Nb$_{2}$BiS$_{6}$ (C2/m), -0.5% biaxial strain in the (001) plane
functional: GGA-PBEsol
mean atomic volume: 22.5 A^3/atom

URhAl (P$\bar{6}$2m), +2.25% uniaxial strain along [0001], other dimensions held
functional: r²SCAN
net magnetic moment μ: 0.76 Bohr magnetons per atom
experiment: unstrained URhAl (P-62m): saturation moment per atom = 0.35 μB (single crystal, 2 K, SQUID magnetometry)

CsNa2Bi (R-3m)
functional: GGA-PBEsol
c$_{44}$: 5.86 GPa
Poisson's ratio ν$_{H}$ in the Hill approximation: 0.167
longitudinal wave velocity of the polycrystalline aggregate: 2.202 km/s
transverse sound velocity v$_{t}$ of the polycrystalline aggregate: 1.392 km/s
θ$_{D}$ from elastic constants: 134.3 K

Ga$_{2}$InPAs$_{2}$ (Imm2)
functional: r²SCAN
hole eff. mass (directional harmonic avg.): 0.141 m_e

Bi$_{4}$Sb$_{2}$S$_{9}$ (Cm)
functional: PET-OMat-S+D3(BJ) (machine-learned potential)
bulk modulus: 36 GPa

YHf$_{4}$Mn$_{5}$ (P4/mmm)
functional: MS-PBEl
net magnetic moment μ: 0.68 Bohr magnetons per atom

Zn$_{4}$SeTe$_{2}$S (Cm), +1.6% uniaxial strain along [001]
functional: HSE
computed band gap: 1.76 eV

Cu$_{2}$HgTiS$_{4}$ (I$\bar{4}$2m), +0.75% uniaxial strain along [100]
functional: GGA-PBEsol
mean atomic volume: 19.7 A^3/atom

Ca2LaAgSe4 (Cmmm)
functional: PET-OMAD-S (machine-learned potential)
bulk modulus: 53 GPa

orthorhombic beryllium silicon nitride (Pna2$_{1}$), -0.75% biaxial strain in the (001) plane
functional: HSE
a-axis lattice constant: 4.924 Å
b: 5.685 Å
c-axis lattice parameter: 4.670 Å
D$_{calc}$: 3.308 g/cm^3
average nearest-neighbor distance ⟨d$_{NN}$⟩: 1.731 Å
minimum first-shell distance around Si: 1.725 Å
experiment: BeSiN2 (Pna21): a = 2.869, c = 4.668 Å (mean value; basic cell, superstructure ignored, on the paper's own axes); unstrained BeSiN2 (Pna21): density = 3.24 g/cm³ (298 K, X-ray)

C$_{6}$H$_{4}$F$_{8}$N$_{2}$O$_{6}$ (P$\bar{1}$), at 1 GPa
functional: r²SCAN+D3(BJ)
remark: doubtful
hole eff. mass (directional harmonic avg.): 4.431 m_e

V$_{6}$AgSe$_{8}$ (R$\bar{3}$)
functional: r²SCAN
enthalpy of formation: -0.72 eV atom⁻¹